Simulation summary

Crystal  Symmetry  Case  Method  Remark  Phonon-limited resistivity at 300 K [μΩ cm]  measured
tetragonal ScZr4  No. 87  -  GGA-PBEsol  -  60.9  -
ZrRuCoSi2  I-4m2  -  r²SCAN  -  17.6  -
trigonal WTi5C4Si2  No. 156  -  GGA-PBEsol  -  22.2  -
trigonal Al2B  No. 164  -  GGA-PBEsol  -  5.1  -
rhombohedral Ba2PdCu  No. 160  -  GGA-PBEsol  -  37.4  -
Ti2ZrNi  P4/mmm  -  GGA-PBEsol  -  46.7  -
rhombohedral Sr4Ga2Al  No. 166  -  GGA-PBEsol  -  117.2  -
tetragonal ZrTa2Si2  No. 127  -  r²SCAN  -  23.8  -
CaScS2  P63/mmc  on the lattice of CaYS2  GGA-PBEsol  -  40.8  -
Y2AgGa  P4/mmm  -  r²SCAN  -  31.1  -
TaMo2  Cmme  -  GGA-PBEsol  -  6.6  -
trigonal Ti3Ta2NbC6  No. 164  -  r²SCAN  -  18.6  -
AlB2-type BaGa2  No. 191  -  r²SCAN  -  82.7  -
monoclinic VTi3Si2Ge2  No. 6  -  GGA-PBEsol  -  41.7  -
Mo4ZnSiC2  P-6m2  -  r²SCAN  -  58.3  -
orthorhombic NbNiPt2  No. 59  -  GGA-PBEsol  -  17.8  -
Hf4C2AsTe  P-6m2  -  GGA-PBEsol  -  24.8  -
orthorhombic Mo2Ru3Cu2Rh  No. 38  -  r²SCAN  -  26.5  -
tetragonal Mg2AgAu4  No. 139  -  GGA-PBEsol  -  6.8  -
hexagonal LuAuGe  No. 186  +1% uniaxial strain along [1-100]  GGA-PBEsol  doubtful  66.7  unstrained LuAuGe (P63mc): resistivity = 90 μΩ cm (polycrystal, 300 K)
L12 Pt3Mg  -  -  GGA-PBEsol  -  11.8  -
rhombohedral Sc4Cu3  No. 166  -  r²SCAN  -  55.1  -
tetragonal YCuAl5  No. 123  -  GGA-PBEsol  -  13.3  -
HfRhCuAl  F-43m  -  GGA-PBEsol  -  47.7  -